Formula  Space group  System  Functional  Remark  Volume [Å³/atom]  experiment
Zr$_{2}$Ti$_{2}$C$_{3}$N  R-3m  -  SevenNet-l3i5 (machine-learned potential)  -  11.5  -
WMo$_{2}$Ni$_{2}$  I4mm  uniaxial strain ε = -0.8% along [001]  PET-MAD-S 1.6 (machine-learned potential)  -  13.6  -
Li$_{2}$HfF$_{6}$  P-31m  -  PET-OMAD-S (machine-learned potential)  -  10.9  volume 11.06 Å³/atom (293 K, diffraction)
VPtPdCu  F-43m  -  MACE-MPA-0 (machine-learned potential)  -  14.2  -
Ta$_{2}$NiAs  P2$_{1}$/m  -1% equibiaxial strain in (100)  MACE-MPA-0 (machine-learned potential)  -  15.1  -
ordered Mg$_{0.25}$Zn$_{0.75}$Te  P-4m2  -  PBEsol  -  29.3  -
C14 TiCr$_{2}$  P6$_{3}$/mmc  at 6 GPa  r²SCAN+rVV10  -  12.8  TiCr2 (P63/mmc) at ambient pressure: volume 14.05 Å³/atom (diffraction)
Ti$_{2}$RuC  P6$_{3}$/mmc  -  OFR2  -  12.5  -
MoPd$_{4}$  R-3m  -  PBEsol  -  14.6  -
C$_{16}$H$_{22}$Br$_{6}$F$_{2}$N$_{2}$Sn  P-1  -  HSE06+D3(BJ)  -  12.3  volume 12.91 Å³/atom (296 K, diffraction)
dhcp Pd  P6$_{3}$/mmc  -  r2SCAN  -  15.0  Pd (Fm-3m): volume 14.71 Å³/atom (diffraction)
Ti$_{3}$Ge  Pm-3n  -  r2SCAN  -  16.0  -
LaNiO$_{3}$  R-3c  +1.5% equibiaxial strain in (0001)  SevenNet-0 (machine-learned potential)  -  11.9  unstrained LaNiO3 (R-3c): volume 11.30 Å³/atom (diffraction)
Hf3TiBi2As2  P-3m1  P-3m1 order with 0% unlike pairs  PET-MAD-S 1.6 (machine-learned potential)  -  21.7  -
FeNi9Pd2  P4/mmm  -  EAM (force field)  -  11.7  -
WO3  Pbcn  -  SevenNet-0 (machine-learned potential)  -  14.4  WO3 (P21/c): volume 13.22 Å³/atom (diffraction)
Sc$_{3}$InO  Pm-3m  -  PBEsol  -  17.0  -
C$_{6}$H$_{14}$N$_{4}$O$_{4}$S$_{2}$  P-1  -  r²SCAN+D3(BJ)-ATM  -  10.1  volume 10.37 Å³/atom (100 K, diffraction)
CdAs$_{2}$  I4$_{1}$22  -1% equibiaxial strain in (110)  HSE06  -  25.1  -
ordered Hg$_{0.25}$Zn$_{0.75}$Se  P-4m2  -  PBEsol  -  23.9  -
Hf6PdGa2  P-62m  -  PBEsol  -  19.4  -
CoNi$_{4}$Pd$_{3}$  Cmmm  -  PET-OMat-S (machine-learned potential)  -  12.6  -
SrBi$_{2}$TiO$_{6}$  R3  at 6 GPa  HSE06  -  14.0  -
In2Ga3P4As  R3m  -  PET-OMAD-S (machine-learned potential)  -  22.7  -
La$_{6}$As$_{2}$P$_{3}$Te  C2/m  -  optB88-vdW  -  29.6  -
Ag$_{2}$HfSO$_{6}$  Fm-3m  -  PBEsol  -  10.4  -
ScNbMnFe  P4$_{2}$/mmc  -  MACE-MPA-0 (machine-learned potential)  -  14.9  -
Al  Pm-3n  -  PET-MAD-S 1.6 (machine-learned potential)  -  16.3  Al (Fm-3m): volume 16.60 Å³/atom (diffraction)
Mn$_{3}$Pd$_{4}$In  I4/mmm  at 4 GPa  BEEF-vdW  not the ground state; doubtful: it relaxed to a cell whose proportions differ from the given one's by over 8%  15.8  -
Hf3Ga2  P4/mbm  -  r2SCAN  -  19.1  -
HfTaW$_{6}$S$_{12}$Se$_{4}$  Imm2  -  rVV10  -  19.8  -
Gd$_{3}$Pd$_{6}$In$_{2}$Sn$_{3}$  Pmmn  -  PBE+U  -  21.2  -